DFT results

formula; symmetry; case; expt.; method; result
monoclinic HfLa2CaO6; P21/c, No. 14; -; -; DFT-HSE06; volume 14.5 Å3/atom
Ba2BiTaO6; R-3; Sb substituting for Bi, 1 in 4; Ba2BiTaO6 (R-3): band gap = 3.2 eV (film, 40 nm, optical absorption); B3PW91; "calculated max. energy gap near EF 3.830 eV; calculated highest occupied to lowest unoccupied eigenvalue gap 3.830 eV"
(100)-oriented perovskite cadmium metastannate surface; -; film 5.6 angstroms in thickness; -; DFT-r2SCAN; electron affinity (EA) 4.90 eV
(001)-oriented monoclinic RhRu5 surface; C2/m, No. 12; film 8.5 angstroms in thickness; -; DFT-HSE06; N(E) within ~0.2 eV of EF 0.846 states/eV per atom